DFT results

* tetragonal W<sub>2</sub>Fe<sub>6</sub>SiGe<sub>3</sub> (I4mm, tetragonal), biaxial ε<sub>∥</sub> = +1.2%, (001) plane: MVS DOS near E<sub>F</sub> (about ±0.4 eV) 0.645 states/eV per atom
* rhombohedral Ba<sub>4</sub>Pd<sub>4</sub>Li<sub>3</sub>AgZn<sub>4</sub> (R3m, rhombohedral): PET-OMat-S (machine-learned potential) E<sub>form</sub> -0.41 eV/atom
* Mg4Pt3Hg (P4/mmm): AM05 DOS near E<sub>F</sub> (about ±0.2 eV) 0.298 states/eV per atom
* SrYMg4Pd2 (Amm2): DFT-LDA DOS near E<sub>F</sub> (about ±0.2 eV) 0.602 states/eV per atom
* monoclinic Cs<sub>2</sub>Ge<sub>2</sub>Se<sub>5</sub> (P2<sub>1</sub>/c, monoclinic): MACE-MPA-0 (machine-learned potential) VRH shear modulus G 2.76 GPa, aggregate Young's modulus Y (VRH) 7.51 GPa, Poisson's ratio ν<sub>H</sub> in the Hill approximation 0.361, polycrystalline longitudinal sound velocity 1.844 km/s, polycrystalline shear wave velocity 0.860 km/s, elastic Debye temperature θ<sub>D</sub> 84.37 K
* rhombohedral Ti<sub>2</sub>Si<sub>5</sub>C<sub>7</sub> (R3m, rhombohedral): DFT (PBEsol) (remark: doubtful) directionally averaged hole effective mass (harmonic mean) 0.935 mₑ
* C20H8N2S4 (P21), at 4.5 GPa: HSE12 theoretical lowest direct bandgap 2.386 eV, directionally averaged hole effective mass (harmonic mean) 1.296 mₑ
* hexagonal CoAl<sub>6</sub>Ge<sub>2</sub> (P-6, hexagonal): HSE06 hybrid DFT (remark: doubtful: it includes the strain energy of another functional's geometry) E<sub>form</sub> -0.03 eV/atom
* tetragonal TaPd<sub>6</sub>Zn (P4/mmm, tetragonal): HSE06 hybrid DFT (remark: without LO-TO splitting) maximum zone-center phonon frequency (no LO-TO splitting) 217 1/cm
* hexagonal MoNi<sub>5</sub> (P-62m, hexagonal), P = 20 GPa: r2SCAN meta-GGA DOS near E<sub>F</sub> (about ±0.2 eV) 1.013 states/eV per atom
* HfFe2Sn3 (Cmmm): DFT (PBEsol) DOS near E<sub>F</sub> (about ±0.2 eV) 0.736 states/eV per atom
* Fe7TlN2 (P4/mmm): DFT (PBEsol) DOS near E<sub>F</sub> (about ±0.2 eV) 0.931 states/eV per atom, near-E<sub>F</sub> spin polarization -45.52 %, largest atomic spin magnetic moment 2.787 μB, MAE per atom (> 0 for easy axis) 0.046 meV per atom, magnetocrystalline anisotropy energy per unit volume (positive values favor an easy axis) 0.679 MJ/m³, orbital contribution to the magnetic moment of the most magnetic element 0.053 μB
* tetragonal lithium aluminum selenide (I-42d, tetragonal): HSE06 hybrid DFT theoretical electronic band gap 4.00 eV; vs expt.: LiAlSe2 (Pna21): band gap 3.6 eV (powder, optical band gap)
* tetragonal UNiSn<sub>2</sub> (P4/nmm, tetragonal): DFT (PBEsol) (remark: not the ground state) lowest optical phonon frequency at Γ (imaginary shown as negative) 37.67 1/cm
* rhombohedral In<sub>3</sub>GaBP<sub>5</sub> (R3m, rhombohedral): PET-OMat-S (machine-learned potential) cell volume per atom 22.3 Å^3/atom
* monoclinic Hf<sub>3</sub>CoBi (P2<sub>1</sub>/m, monoclinic): r2SCAN meta-GGA average distance from the Hf site to its first coordination shell 2.924 angstrom
* monoclinic Zr<sub>2</sub>SiGe<sub>3</sub> (C2, monoclinic), using the Ti<sub>2</sub>SiGe<sub>3</sub> cell parameters: r2SCAN meta-GGA theoretical electronic band gap 0.00 eV
* SrPbPI (Pmm2): HSE06 hybrid DFT theoretical electronic band gap 0.67 eV
* rhombohedral Hg<sub>2</sub>Zn<sub>2</sub>SSe<sub>3</sub> (R3m, rhombohedral): DFT (PBEsol) theoretical electronic band gap 0.00 eV
* monoclinic C<sub>6</sub>N<sub>12</sub>O<sub>16</sub> (P2<sub>1</sub>/c, monoclinic): DD-PBE0 theoretical electronic band gap 5.97 eV
* wolframite-type GaTaO4 (P2/c), +3% biaxial strain in the (001) plane: HSE06 hybrid DFT cell volume per atom 11.0 Å^3/atom
* tetragonal Ti<sub>5</sub>MoRu<sub>4</sub> (P4/mmm, tetragonal): MACE-MPA-0 (machine-learned potential) elastic tensor component C<sub>44</sub> 67.68 GPa, Poisson's ratio ν<sub>H</sub> in the Hill approximation 0.313, polycrystalline longitudinal sound velocity 6.288 km/s, polycrystalline shear wave velocity 3.278 km/s, elastic Debye temperature θ<sub>D</sub> 444.6 K
* NbRh2 (Fd-3m), on the lattice of NbCo2: HSE12 theoretical electronic band gap 0.00 eV
* wurtzite CdTe (P63mc), -1.6% biaxial strain in the (10-10) plane: GLLB-SC conduction-band effective mass 0.09 mₑ; vs expt.: unstrained CdTe (phase not stated): electron mass 0.096 m_e (at Γ)